First-principles data

the learned potential PET-MAD, at its own relaxed structure and not DFT's predicts that monoclinic NO2 (P21/c) has a volume after relaxation with a machine learning potential of 13.53 Å³ per atom, a formation energy from a machine learning potential at its own optimized geometries of -0.176 eV per atom and an energy relative to competing phases from a machine-learning potential at its own optimized geometries of -51 meV/atom. Experiment gives it a volume of 13.54 Å³/atom (228 K, diffraction).

r²SCAN+rVV10 predicts that CoHfS3 (C2/m) has a volumetric mass density of 5.41 g/cm³, an energy relative to the most stable decomposition products of 103 meV/atom and an atomization energy per atom of 5.36 eV per atom.

r²SCAN+U predicts that CrSi2O5 (C2/m) has a B0 of 79 GPa.

r²SCAN+rVV10 predicts that Ca2SnS4 (#10) has a ΔHf of -1.42 eV per atom.

r2SCAN predicts that Ti2Fe3Al (P63/mmc) has a maximum local magnetic moment of 2.18 μB, a saturation magnetization of 0.51 T and an abs((N_↑ − N_↓)/(N_↑ + N_↓)) at EF of 24 %.

r²SCAN+rVV10 predicts that SrGa2BiAs (#10) has a ΔHf of -0.55 eV per atom.

G₀W₀@r²SCAN, before the exciton gives BaPdO2 (#62) a calculated G0W0 band gap without excitonic effects of 3.32 eV.

derived from the RPA on the spins' coupling (on r²SCAN+U's orbitals) predicts that Mg2VO3 (#51) has a RPA energy of the ferromagnetic state relative to the most stable antiparallel order of 318 meV per magnetic atom.

r2SCAN predicts that LaNiSb (P63/mmc) has a ΔHf of -0.97 eV per atom.

r²SCAN+U+rVV10 gives CrSnSeO4 (#1) a maximum local magnetic moment of 2.40 μB, a saturation magnetization of 0.00 T and an energy advantage of parallel spin alignment over the best alternative arrangement of -56 meV per magnetic atom.

r²SCAN+DMFT at 600 K with a fixed double counting, paramagnetic predicts that Sm2CrCo3Si4 (#115) (double counting: fixed, bands: r2scan, kelvin: 600) (remark: 4f levels left out; 4f moments left out) has a DMFT spectral gap in the paramagnetic state of 0.0 eV, a DMFT local moment m_loc on long timescales of 1.95 μB and an instantaneous local moment from dynamical mean-field theory of 2.66 μB.

r2SCAN predicts that PbGeO4 (#13) has a shear modulus of elasticity of 76 GPa and an elastic modulus of 199 GPa.

r2SCAN predicts that triberyllium dinitride (#166) has a volumetric mass density of 2.28 g/cm³, an energy relative to the most stable decomposition products of 669 meV/atom, an atomization energy per atom of 4.75 eV per atom and a density of states at the Fermi level of 0.12 per eV per atom. Measurements on Be3N2 (α, cubic, Ia-3) find a density of 2.71 g/cm³ (theoretical).

r²SCAN+rVV10 gives Zn3SnO5 (#57) an average volume per atom of 11.9 Å³ per atom.

r2SCAN predicts that Y4InN5 (#156) has a calculated electronic band gap of 0.00 eV.

r2SCAN gives Co3NiSn2 (#123) a ΔHf of 0.27 eV per atom.